Simulation summary

In the lab, bulk MnAlGe (P4/nmm) shows a band gap of 0 eV (metallic, no gap). r²SCAN predicts that the manganese aluminum germanide (100) surface [Pnma, no. 62] (12.4 Å thin film) has a computed band gap of 0.00 eV.